| Compound | Symmetry | System | Theory | Remark | Result | experiment |
|---|---|---|---|---|---|---|
| SiGe | P-6m2 | - | DFT-PBEsol | doubtful: the gap is so narrow that the bands may be inverted | hole effective mass (harmonic mean over directions) 0.172 m0 | - |
| CdMgSi2P4 | I-4 | - | DFT-r2SCAN | - | heat of formation -0.41 eV atom⁻¹ | - |
| Fe4NiPtB6 | C2/m | 2 + 2 superlattice | DFT-PBE | - | calculated bandgap energy 0.00 eV | - |
| BiNb3TaAsP2 | Pm | 2/2 superlattice | PET-OMAD-S (machine-learned potential) | - | K0 161 GPa | - |
| rocksalt CsBr | Fm-3m | - | DFT-PBE | - | heat of formation -1.89 eV atom⁻¹ | CsBr (Pm-3m): formation enthalpy = -97.7 kcal/mol (298 K) |
| InS | - | sheet, two layers, turned 180°, S over S | BLYP | - | calculated Eg (direct) 1.574 eV | - |
| NbSe2 | - | 2D form | DFT (LDA) | - | heat of formation -0.81 eV atom⁻¹ | - |
| GaSe | - | 2D form, two monolayers in the same orientation, selenium above selenium | rev-vdW-DF2 | - | ionization energy 5.78 eV | - |
| Al4Ni3CoSi4 | Cm | 2/2 superlattice | MACE-MPA-0 (machine-learned potential) | - | heat of formation -0.49 eV atom⁻¹ | - |
| SnTe2 | - | 2D form, 2L, θ = 180°, Te atop Te | PBE+D3(BJ) | doubtful | near-Fermi-level density of states (DOS, window half-width ≈ 0.2 eV) 0.465 states/eV per atom | - |
| HfSSe | - | sheet, two layers, parallel, S over Hf | PBE+D3(BJ) | - | unit-cell edge length a 3.666 Å; mean nearest-neighbor separation 2.582 Å; geometric thickness (center to center of the outermost atoms) 9.130 Å; centre-to-centre interlayer spacing 6.098 Å | - |
| GaAlP2 | P-4m2 | 4/4 superlattice | PBE+D3 | - | V/N 20.8 Å³/atom | - |
| ZrSeTe | - | 2D form, 180°-twisted bilayer with Te in the hollow position | PBE+D3(BJ) | doubtful | conduction band minimum below the vacuum level 5.20 eV | - |
| Mg3CdSe2S2 | Cm | 1/1 superlattice | TPSS | - | electron band mass 0.22 m0 | - |
| CuCoTi2 | P4/nmm | - | EAM (force field) | - | K0 117 GPa | - |
| Cs4PdPtC4 | P-3m1 | 1 + 1 superlattice | PET-MAD-S 1.6 (machine-learned potential) | - | G_Hill 11.58 GPa; VRH Young's modulus 31.17 GPa; C11 35.36 GPa; C12 19.02 GPa; C13 10.49 GPa; C33 223.0 GPa | - |
| Cu3Pt2Co | P3m1 | - | EAM (force field) | - | G_Hill 45.71 GPa; VRH Young's modulus 124.9 GPa; C11 248.8 GPa; C12 135.4 GPa; C13 100.1 GPa; C33 233.9 GPa | - |
| InGaTe2 | - | sheet | PBE+D3(BJ) | doubtful | conduction band minimum below the vacuum level 3.87 eV | - |
| Al2YLaO6 | R-3 | 2/2 superlattice | DFT-PBEsol | - | heat of formation -3.44 eV atom⁻¹ | - |
| WTaN | R-3m | 2/2 superlattice | DFT-PBEsol | - | heat of formation -0.67 eV atom⁻¹ | - |
| Bi2MnTe4 | - | 2D form, untwisted bilayer, Te over a subsurface Te site of the other layer | PBE+D3(BJ) | - | unit-cell edge length a 4.269 Å; mean nearest-neighbor separation 2.971 Å; geometric thickness (center to center of the outermost atoms) 24.33 Å; centre-to-centre interlayer spacing 13.50 Å | - |
| NiCoFe | P3m1 | - | MACE-MPA-0 (machine-learned potential) | - | K0 163 GPa | NiCoFe (alloy, Fm-3m): bulk modulus = 177 GPa (from single-crystal sound velocities) |
| BaSrMnWO6 | F-43m | 1 + 1 superlattice | DFT-r2SCAN | - | net spin moment 0.50 Bohr magnetons per atom | - |
| HgPbMg2Se4 | P3m1 | 2 + 2 superlattice | RPBE | - | hole effective mass (harmonic mean over directions) 0.318 m0 | - |
| HgCdSSe | P222 | 2/2 superlattice | PET-MAD-S 1.6 (machine-learned potential) | - | V/N 27.5 Å³/atom | - |
| CoO2 | - | sheet, two layers, turned 180°, O over O | r2SCAN+rVV10 | - | near-Fermi-level density of states (DOS, window half-width ≈ 0.2 eV) 0.649 states/eV per atom; DOS spin polarization near EF -99.53 %; maximum site-projected spin moment 0.721 Bohr magnetons | - |
| SnSSe | - | 2D form, bilayer, 180° twist, Se on top of Sn | r2SCAN+D3(BJ) | doubtful | ionization energy 6.64 eV | - |
| TiZrCl2F2 | P-3m1 | 2/2 superlattice | DFT-PBE | doubtful | net spin moment 0.27 Bohr magnetons per atom | - |
| Zr2SrBaO6 | Pmma | 2/2 superlattice | LAK | doubtful | hole effective mass (harmonic mean over directions) 1.311 m0 | - |
| PtCo2Pd | C2/m | - | DFT (LDA) | - | net spin moment 1.04 Bohr magnetons per atom | - |
| BiSbSe3 | - | sheet, two layers, parallel, Se over a deeper Se | vdW-DF-C09 | doubtful | conduction band minimum below the vacuum level 4.99 eV | - |
| TaSF2 | P4/mmm | - | PET-MAD-S 1.6 (machine-learned potential) | - | V/N 19.3 Å³/atom | - |